Calculated properties

Formula & Symmetry & System & Functional & Remark & Result & expt. \\
\hline
cubic LiZrRuSb & F-43m, no. 216 & - & DFT-r2SCAN & - & mean atomic volume 16.5 Å³ per atom & - \\
TaNb3B4 & Cm & - & DFT-HSE06 & - & Debye temperature from elastic constants 719.5 K & - \\
orthorhombic TiLiB & Cmcm, no. 63 & - & DFT-PBEsol & - & incompressibility 51 GPa & - \\
cubic ScAgZnAl & F-43m, no. 216 & +3% biaxial strain in the (001) plane, other dimensions held & DFT (LDA) & doubtful: the average over energy may be far from the value at the Fermi level itself, and can even change the other way & average DOS within approximately ±0.2 eV of the Fermi level 0.316 states/eV per atom & - \\
monoclinic tin sesquisulfide & C2/m, no. 12 & - & DFT-HSE06 & - & calculated electronic band gap 0.68 eV & Sn2S3 (Pnma): band gap = 1.1 eV \\
trigonal Ca3Se2Te & P-3m1, no. 164 & at 2 GPa & DFT-PBEsol & - & mean atomic volume 26.2 Å³ per atom & - \\
orthorhombic Ta2NbCN2 & Ama2, no. 40 & - & HISS+SOC & - & mean atomic volume 11.4 Å³ per atom & - \\
trigonal Zn3ZrTi2N6 & P31m, no. 157 & - & DFT-r2SCAN & - & harmonic average of the effective mass of holes over crystal directions 0.468 mₑ; maximum zone-centre vibrational frequency of the computational cell 699.5 cm^-1; ΔH_mix relative to ZnZrN2 (P3m1) and ZnTiN2 (P3m1) 10.69 meV per atom & - \\
rhombohedral Y2RuCo3 & R-3m, no. 166 & - & MACE-MPA-0 (machine-learned potential) & - & formation energy -0.21 eV per atom & - \\
cubic MgYPt2 & Fm-3m, no. 225 & - & DFT-PBEsol & - & average DOS within approximately ±0.2 eV of the Fermi level 0.482 states/eV per atom; mean Fermi velocity ⟨vF⟩ 7.608 10⁵ m/s; G_VRH 23.20 GPa; Hill-averaged Young's modulus 65.43 GPa; elastic modulus C11 137.3 GPa; elastic modulus C12 113.2 GPa & - \\
orthorhombic CaPd2Zn2 & Fmmm, no. 69 & - & DFT-HSE06 & - & average DOS within approximately ±0.4 eV of the Fermi level 0.282 states/eV per atom & - \\
monoclinic Li2CdSnTe3Se & Cm, no. 8 & - & DFT-PBEsol & - & lowest optical phonon frequency at Γ (imaginary shown as negative) 37.85 cm^-1 & - \\
orthorhombic Mg3Se2Te & Imm2, no. 44 & - & HLE16 & doubtful & harmonic average of the effective mass of holes over crystal directions 0.992 mₑ & - \\
triclinic Ga2Si2S3O3 & P1, no. 1 & - & optB88-vdW & doubtful: it includes the strain energy of another functional's geometry & formation energy -1.40 eV per atom & - \\
Co2FeAl & Fm-3m & -1% biaxial strain in the (001) plane & r2SCAN+rVV10 & - & average DOS within approximately ±0.2 eV of the Fermi level 0.257 states/eV per atom; mean Fermi velocity ⟨vF⟩ 6.426 10⁵ m/s; spin polarization near EF 44.98 %; maximum atom-resolved spin moment 2.934 μ_B; E_strain 2.036 meV per atom; mean biaxial stress (tension positive) -3.081 GPa & CoFe0.5Al0.5 (Pm-3m): ordered moment = 2.68 μB (film, 10 nm, for Fe, 300 K, XMCD sum rules) \\
cubic Sc3InO & Pm-3m, no. 221 & - & WC & - & mean atomic volume 17.0 Å³ per atom & - \\